Simulation summary

marcasite-type RuP2
functional: DFT-r2SCAN
atomic volume: 15 Å^3/atom
measured: volume = 14.42 Å³/atom (diffraction)

Zr3Fe3Ge2Si10 (space group P2)
functional: DFT-PBE
atomic volume: 15 Å^3/atom

InCuO (space group P4322), at 3 GPa
functional: DFT-r2SCAN
atomic volume: 17 Å^3/atom

HfTiO4 (space group I-4m2, No. 119)
functional: DFT (LDA)
atomic volume: 12 Å^3/atom

Fe2CoNi (space group P4/mmm, No. 123), (001) plane strained biaxially by +0.5%
functional: MEAM (force field)
atomic volume: 12 Å^3/atom

Al3PAs2 (space group P3m1), -3% uniaxial strain along [11-20]
functional: DFT-PBE
atomic volume: 22 Å^3/atom

TaNbP2 (space group Imm2)
functional: WC
atomic volume: 16 Å^3/atom

In4Ga3AlN8 (space group Pm)
functional: AM05
atomic volume: 13 Å^3/atom

bcc Sb
functional: DFT-PBEsol
atomic volume: 26 Å^3/atom
measured: Sb (R-3m): volume = 29.96 Å³/atom (4 K, diffraction)

Sc2GaAlO6 (space group P-6m2, No. 187), under 16 GPa
functional: DFT (LDA)
atomic volume: 10 Å^3/atom

HfTiSi4 (space group Amm2, No. 38)
functional: MACE-MPA-0 (machine-learned potential)
atomic volume: 15 Å^3/atom

CdSn2ZnO4 (space group Pmm2, No. 25)
functional: DFT-PBEsol
atomic volume: 15 Å^3/atom

Pb2SnTiSe6 (space group Pmm2, No. 25)
functional: DFT-PBE
atomic volume: 31 Å^3/atom

In3GaSb4 (space group P-43m, No. 215)
functional: MACE-MPA-0+D3(BJ) (machine-learned potential)
atomic volume: 33 Å^3/atom

NbMo (space group Cmmm, No. 65), (001) plane strained biaxially by -3%
functional: MACE-MPA-0 (machine-learned potential)
atomic volume: 16 Å^3/atom

MnTe (space group P63/mmc, No. 194)
functional: DFT-r2SCAN
atomic volume: 24 Å^3/atom
measured: MnTe (Fm-3m): volume = 26.73 Å³/atom (diffraction)